Computed values

HSE run on rhombohedral CuIn₄Sb₄S (R3m, #160) finished: cell volume per atom = 31.6 Å³/atom
HSE run on orthorhombic Ti₂BiSb₃ (Fmm2, #42) finished: cell volume per atom = 21.8 Å³/atom
GGA-PBEsol run on orthorhombic Ba₂AgO₃ (Immm, #71) (remark: without LO-TO splitting) finished: ω_max(Γ) = 489 cm-1
MS0 run on trigonal Be₃Hg₂ZnTe₆ (P3m1, #156) finished: formation energy from the elements = -0.31 eV per atom
HSE run on ZB InP, (110) in-plane biaxial strain of +1% finished: cell volume per atom = 26.0 Å³/atom; vs lab value: unstrained InP (F-43m): volume 25.03 Å³/atom (diffraction)
rMGGAC run on NiAs-type MgSe (P63/mmc) finished: calculated Eg = 3.56 eV; vs lab value: MgSe (zinc blende, F-43m): band gap 4.05 eV (300 K)
r²SCAN run on hexagonal BeCd₂STe₂ (P6₃mc, #186) finished: directionally averaged hole effective mass (harmonic mean) = 0.370 mₑ
r²SCAN run on orthorhombic BaZnPt₂O₆ (Amm2, #38) (remark: doubtful) finished: directionally averaged hole effective mass (harmonic mean) = 3.632 mₑ
r2SCAN+D3(BJ) run on trigonal HgB₂C₈P₈ (P-3m1, #164) (remark: doubtful) finished: directionally averaged hole effective mass (harmonic mean) = 1.958 mₑ
r²SCAN run on monoclinic Cu₄SnPbTe₆ (Cm, #8) finished: formation energy from the elements = -0.16 eV per atom
r²SCAN run on tetragonal CaGa₄ (I4/mmm, #139), keeping the BaGa₄ lattice finished: ρ × λ parallel to the c axis = 26.67 10⁻¹⁶ Ω m²
r2SCAN+D3(BJ) run on rhombohedral LaH₂I (R-3m, #166), under +4.5% shear between [11-20] and [1-100] finished: strain energy Es = 4.895 meV per atom, shear stress = 1.678 GPa
DFT-LDA run on tetragonal SrBr₂ (P4₂/mnm, #136), keeping the CaBr₂ lattice finished: calculated Eg^dir = 4.429 eV
GGA-PBEsol run on monoclinic SrPtAs₂O₈ (C2/m, #12) finished: cell volume per atom = 13.6 Å³/atom
HSE run on rhombohedral NaLi₂P (R3m, #160) finished: lowest q = 0 optical phonon frequency ν_opt (minus sign if imaginary) = 113.7 cm-1
GGA-PBEsol run on tetragonal Ta₂WSi₂ (P4/mbm, #127) finished: cell volume per atom = 15.0 Å³/atom
vdW-DF2 run on V2MoRh (Fm-3m) finished: cell volume per atom = 15.1 Å³/atom
MACE-MPA-0 (machine-learned potential) run on tetragonal SmSb₂O₄Br (P4/mmm, #123) (remark: without LO-TO splitting) finished: ω_max(Γ) = 522 cm-1
r²SCAN run on trigonal SrMg₂SbBi (P3m1, #156) finished: theoretical density = 4.967 g/cm3, mean nearest-neighbour distance = 3.003 Å, a = 4.768 Å, unit cell dimension c = 7.929 Å, average nearest-neighbor distance at the 6-coordinate Sr site = 3.422 Å
HSE run on tetragonal Cu₂ZnZrSe₄ (I-42m, #121) finished: calculated Eg = 1.80 eV
GGA-PBEsol run on cooperite (PtS) finished: lowest q = 0 optical phonon frequency ν_opt (minus sign if imaginary) = 107.7 cm-1
PET-OMat-S (machine-learned potential) run on In6PAs3Sb2 (P-4m2) (remark: without LO-TO splitting) finished: ω_max(Γ) = 271 cm-1
AM05 run on L21 MnFe₂Si, +0.75% uniaxial strain parallel to [001] finished: DOS near EF (about ±0.2 eV) = 0.996 states/eV per atom, average electron speed at the Fermi level = 1.327 10⁵ m/s, spin polarization ratio near the Fermi energy = 97.46 %, largest atomic spin magnetic moment = 2.451 μ_B, strain energy Es = 0.102 meV per atom, uniaxial stress σ (positive in tension) = 0.648 GPa
r2SCAN+rVV10 run on rhombohedral Ba₂PdGe (R3m, #160) finished: DOS near EF (about ±0.2 eV) = 0.536 states/eV per atom, average electron speed at the Fermi level = 3.374 10⁵ m/s
optB88-vdW run on hexagonal CaYPt₄In₂ (P-6m2, #187) finished: cell volume per atom = 20.6 Å³/atom
r²SCAN run on cubic TaW (Fd-3m, #227) (remark: without LO-TO splitting) finished: ω_max(Γ) = 197 cm-1
HSE run on trigonal Ca₂MnO₃ (P-3m1, #164) finished: GH = 66.66 GPa, Young's modulus (Voigt–Reuss–Hill average) = 170.4 GPa, C11 = 224.1 GPa, C12 = 91.90 GPa, C13 = 71.88 GPa, C33 = 232.3 GPa
GGA-PBEsol run on α-Ti (P6₃/mmc, #194), under +4.5% shear between [11-20] and [1-100] finished: DOS near EF (about ±0.2 eV) = 1.183 states/eV per atom, average electron speed at the Fermi level = 2.653 10⁵ m/s, strain energy Es = 5.894 meV per atom, shear stress = 2.018 GPa
GGA-PBEsol run on monoclinic TlLiCa₃O₄ (Cm, #8) finished: formation energy from the elements = -2.26 eV per atom
HSE06+D3 run on triclinic YVS₄ (P-1, #2), pressure: 2 GPa finished: a = 6.419 Å, b-axis lattice constant = 6.521 Å, unit cell dimension c = 6.614 Å, theoretical density = 3.258 g/cm3, mean nearest-neighbour distance = 2.210 Å, shortest bond length from V to its first coordination sphere = 2.075 Å
BLYP run on orthorhombic Na₂H₂I₃Br (Fmm2, #42) finished: calculated Eg^dir = 3.094 eV
BEEF-vdW run on tetragonal HfSiSe₄ (I4₁/amd, #141) finished: formation energy from the elements = -0.66 eV per atom